crystal, symmetry, system, functional, remark, result, experimental value
AtFRa(1 0 0) surface, No. 129, 9.6 Å thick film, HISS, doubtful: it includes the strain energy of another functional's geometry, specific surface energy 0.32 J m-2, -
Cd2MgSe3(10-10) surface, No. 164, 6.8 Å thick film, PBEsol, -, specific surface energy 0.67 J m-2, -
In2Al4P5As, P3m1, -, BEEF-vdW, -, "C13 34.00 GPa; C33 152.1 GPa; C44 32.15 GPa; Poisson's ratio (Hill) 0.266; hardness (Vickers, empirical estimate) 5.941 GPa", -
rubidium tetrachloroaurate (RbAuCl4), No. 15, "neutral native Au interstitial (Au_i), calculated in a cell of 36 atoms", DD-RSH-CAM, -, calculated widest band gap in the vicinity of the Fermi level 2.279 eV; total magnetic moment per cell 1 μ_B; largest single-site spin moment (m_max) 0.283 μ_B, "undoped RbAuCl4 (layered ABX4 type, monoclinic, C2/c): optical gap 2.37 eV (powder absorption spectroscopy)"
Al4AsInP4, No. 44, -, r2SCAN, -, calculated lowest direct band-gap energy E_dir 1.623 eV, -
Al6CuNiPt2, No. 156, -, PBEsol, -, N(E) within ~0.2 eV of EF 0.202 states/eV per atom, -
LuTaO4, C2/m, "(110) surface, 11.3 Å film", HSE06, -, average distance from each atom to its closest neighbor 1.938 Å; slab thickness d between the centres of the outermost atoms 10.34 Å; closest atom–atom distance 1.822 Å, -
La4PSe2S, I4/mmm, -, HSE12s, -, N(E) within ~0.4 eV of EF 0.381 states/eV per atom; mixing energy relative to La4PSe3 and La4PS3 in the I4/mmm structure 12.96 meV/atom, -